DFT results

With GGA-PBEsol, we obtain for Y4N2S2Se (space group C2/m) a hole conductivity effective mass (directional harmonic mean) of 0.614 mₑ.

With r2SCAN-L, we obtain for Ti6IrBi (space group Pm-3) a mean density of states in a window of roughly ±0.2 eV centred on E_F of 1.063 states/eV per atom.

Calculations on Ta6AgAu3 (space group Amm2, no. 38) with GGA-PBEsol yield a mean density of states in a window of roughly ±0.4 eV centred on E_F of 0.588 states/eV per atom, a Hill shear modulus of 75.15 GPa, a Hill Young's modulus E_H of 201.3 GPa, a largest normal-mode wavenumber at the simulation cell's Brillouin-zone center of 182.8 cm^-1, an energy of mixing ΔE_mix (reference states: Ta3Au2 and Ta3Ag2, both in space group I4/mmm) of -4.518 meV per atom and a Poisson's ratio (Voigt–Reuss–Hill average) of 0.339.

With PET-OMat-S (machine-learned potential), we obtain for Li3LaAs2 (space group P-3m1, no. 164) (remark: without LO-TO splitting) a maximum zone-center phonon frequency (no LO-TO splitting) of 404 cm^-1.

Calculations on RbCa2O6I (space group R-3, no. 148) with r²SCAN (remark: doubtful) yield a hole conductivity effective mass (directional harmonic mean) of 4.505 mₑ.

Calculations on ordered Ba0.25Sr0.5Ca0.25Se (space group P2/m, no. 10) (-2% strain applied along the [100] axis) with HSE06 yield a longest Sr–X distance (X = first-shell neighbor) of 3.195 Å and a ⟨ε_⊥⟩ of 0.546 %.

With rVV10, we obtain for ZrTiO4Br4 (space group C2) a lowest optical-branch frequency at the BZ center (negative for an imaginary mode) of 65.59 cm^-1.

Calculations on In5Ga2As7 (space group R3m) with PET-OMAD-S (machine-learned potential) yield a volume of 27 Å³ per atom.

With HSE06, we obtain for RhGaS (space group Pmn21) (+2% uniaxial strain along [010], other dimensions held) a computed VBM–CBM gap of 0.8 eV.

Calculations on Au2Cu (space group C2/m) with r2SCAN+rVV10 yield a mean density of states in a window of roughly ±0.4 eV centred on E_F of 0.281 states/eV per atom.

Calculations on ZrNbN2 (space group P-6, no. 174) with GGA-PBEsol (remark: without LO-TO splitting) yield a maximum zone-center phonon frequency (no LO-TO splitting) of 684 cm^-1.

With BEEF-vdW, we obtain for La2AgAu (space group Amm2, no. 38) a mean density of states in a window of roughly ±0.2 eV centred on E_F of 1.011 states/eV per atom and an avg. Fermi velocity v_F of 2.916 10⁵ m/s.

With SCAN, we obtain for NbTi2C2N (space group P3m1, no. 156) a mean density of states in a window of roughly ±0.2 eV centred on E_F of 0.318 states/eV per atom.

Calculations on Cs2RbAlF6 (space group R-3, no. 148) (keeping the Cs2RbRhF6 lattice) with r²SCAN (remark: without LO-TO splitting) yield a maximum zone-center phonon frequency (no LO-TO splitting) of 534 cm^-1.

With r²SCAN, we obtain for 1T-PdSe2 (space group P-3m1) (-2% uniaxial strain along [0001]) (remark: without LO-TO splitting) a maximum zone-center phonon frequency (no LO-TO splitting) of 229 cm^-1. In experiments on unstrained PdSe2 (orthorhombic puckered pentagonal layered, Pbca), the highest zone-centre phonon is 271.5 cm⁻¹ (300 K, Raman).

Calculations on InZnF3 (space group Pm-3m) with r²SCAN yield an enthalpy of formation of -2.2 eV/atom.